| Crystal | Space group | Case | Functional | Volume per atom [A^3/atom] | expt. |
|---|---|---|---|---|---|
| Al1 Be3 Li1 S5 | Pna2$_{1}$, no. 33 | - | DFT-r2SCAN | 16 | - |
| Li2 Sn2 Te3 | R-3m, no. 166 | - | DFT-r2SCAN | 29 | - |
| BaBrO2(ClO2) | Cm | no spin | DFT-r2SCAN | 18 | - |
| cobalt monogermanide (CoGe) | Pnma, no. 62 | - | DFT-r2SCAN | 13 | - |
| Sr3In5 | Cmcm | - | DFT-r2SCAN | 31 | - |
| Hg2 Lu1 | I4/mmm, no. 139 | - | DFT-r2SCAN | 23 | - |
| TiMoTc2 | Fm-3m | - | DFT-r2SCAN | 15 | - |
| Cr1 F8 Zn1 | R-3, no. 148 | - | r²SCAN+rVV10 | 12 | - |
| PON | I212121 | - | r²SCAN+rVV10 | 12 | - |
| YAlSiS | P3m1 | - | DFT-r2SCAN | 23 | - |
| Ir2 Se3 Sn1 | P2$_{1}$, no. 4 | - | DFT-r2SCAN | 19 | - |
| Ca1 Ge2 Pt1 | Cmcm, no. 63 | - | r²SCAN+rVV10 | 19 | - |
| Mg1 Na1 Sn1 | P6$_{3}$/mmc, no. 194 | - | r²SCAN+rVV10 | 25 | - |
| Sc1 Se2 Tl1 | P6$_{3}$/mmc, no. 194 | - | r²SCAN+rVV10 | 26 | - |
| Li1 O4 Rb2 V1 | Cmc2$_{1}$, no. 36 | - | r²SCAN+rVV10 | 16 | volume = 17.05 Å³/atom (diffraction) |
| Li1 S2 Y1 | R-3m, no. 166 | - | DFT-r2SCAN | 20 | - |